Q: What does GGA-PBE give for corundum-type indium sulfide ((0001) plane strained biaxially by +0.8%) (remark: without LO-TO splitting)?
A: The highest Γ-point phonon frequency is 313 cm-1.
In the lab, unstrained In2S3 (tetragonal defect spinel, I41/amd) shows a highest zone-centre phonon of 367 cm⁻¹ (Raman scattering).

Q: What does GGA-PBE give for cubic NiCoMoTi (F-43m) (remark: without LO-TO splitting)?
A: The highest Γ-point phonon frequency is 230 cm-1.